Crystal & Symmetry & Case & Method & Remark & Energy of formation [eV per atom] & experiment \\
\hline
Ba2MgGa7 & P-4m2 & - & MACE-MPA-0 (machine-learned potential) & - & -0.43 & - \\
Mg5NbO6 & C2/m & - & WC & doubtful: it includes the strain energy of another functional's geometry & -2.41 & - \\
ordered Cd$_{0.5}$Hg$_{0.25}$Zn$_{0.25}$S & No. 121 & - & WC & doubtful: it includes the strain energy of another functional's geometry & -0.57 & - \\
Mn$_3$FeCo$_4$ intermetallic & No. 25 & - & MACE-MPA-0 (machine-learned potential) & - & 0.03 & - \\
Zr$_3$S$_2$Se$_4$ & No. 12 & ultrathin sheet, 1L & vdW-DF & doubtful: it includes the strain energy of another functional's geometry & -1.49 & - \\
tetragonal Cs2TaCl4I2 & I4/mmm & - & hybrid DFT (HSE06) & - & -1.54 & - \\
RhGa3 & P42/mnm & - & r2SCAN+SOC & doubtful: it includes the strain energy of another functional's geometry & -0.43 & formation enthalpy -179.6 kJ/mol (powder, high-temperature direct synthesis calorimetry) \\
ordered Cd$_{0.75}$Zn$_{0.25}$Te$_{0.25}$Se$_{0.75}$ & No. 8 & - & PET-OMat-S (machine-learned potential) & - & -0.59 & - \\
ordered GaP$_{0.2}$As$_{0.4}$Sb$_{0.4}$ & No. 119 & - & SevenNet-0 (machine-learned potential) & - & -0.25 & - \\
AuCu & Pm-3m & - & r2SCAN+SOC & - & -0.06 & AuCu (phase not stated): formation enthalpy -4.46 kcal/mol, or -0.0967 eV/atom (298.15 K) \\
Al$_{12}$Si (aluminum silicide) & No. 204 & - & DFT (PBEsol) & - & 0.09 & - \\
YFe$_2$O$_6$ (yttrium iron oxide) & No. 162 & - & DFT (r2SCAN) & - & -2.07 & - \\